- A15 IrTi<sub>3</sub>, +1% strain applied along the [001] axis: GGA-PBEsol volume 15.2 Å³/atom; vs measured: unstrained IrTi3 (Pm-3n): volume = 15.64 Å³/atom (diffraction)
- PbAu<sub>6</sub>Ti (C2/m): PET-OMAD-S (machine-learned potential) energy of formation -0.15 eV/atom
- Cu<sub>2</sub>AuFrS<sub>2</sub> (C2/m): BEEF-vdW volume 31.3 Å³/atom
- SrAu3 (R-3m): GGA-PBEsol (remark: without LO-TO splitting) top optical phonon 142 cm-1
- NiMn<sub>4</sub>Nb<sub>5</sub> (P4/mmm): PET-OMat-S (machine-learned potential) volume 14.5 Å³/atom
- VAuF<sub>6</sub> (R-3), +1% strain applied along the [0001] axis: M05-2X theoretical smallest direct gap 5.139 eV
- NaAs<sub>3</sub>O<sub>4</sub>I<sub>2</sub> (Amm2), P = 8 GPa: HSE06 hybrid DFT theoretical smallest direct gap 2.226 eV, hole mass (harmonic mean over directions) 0.482 m_e
- Sr2Zn2GeSn (P-6m2): r2SCAN meta-GGA elastic constant C33 60.36 GPa, elastic constant C44 31.53 GPa, Poisson's ratio (Hill average) 0.198, longitudinal speed of sound in a polycrystal 4.240 km/s, transverse speed of sound in a polycrystal 2.602 km/s, elastic Debye temperature 287.1 K
- Nb<sub>2</sub>WV<sub>2</sub> (R-3m): HSE06 hybrid DFT bulk modulus 211 GPa
- GaIn<sub>5</sub>P<sub>4</sub>Sb<sub>2</sub> (Cm), +1.6% biaxial strain parallel to (001): GGA-PBEsol volume 27.7 Å³/atom
- Ag<sub>2</sub>KCs<sub>3</sub>As<sub>2</sub> (Pm), same cell size and shape as Cs<sub>3</sub>KAg<sub>2</sub>P<sub>2</sub>: DD-r2SCANH theoretical band gap 2.02 eV
- Ge<sub>3</sub>Si<sub>3</sub>C<sub>4</sub> (Imm2): PET-OMat-S (machine-learned potential) energy of formation 0.33 eV/atom
- Ti<sub>3</sub>SiC<sub>4</sub> (P-6m2): GFN1-xTB (tight binding) volume 10.7 Å³/atom
- CuIrFe<sub>4</sub>Ge<sub>2</sub> (P-4m2): PBEsol+SOC net moment 1.05 μB/atom
- Tl<sub>4</sub>Na<sub>4</sub>As<sub>3</sub>P (P1): PET-OMAD-S (machine-learned potential) (remark: without LO-TO splitting) top optical phonon 229 cm-1
- CO2 (C2/c), at 3 GPa: r2SCAN+D3(BJ) (remark: doubtful) lattice constant c 4.753 Å, change in volume -18.92 %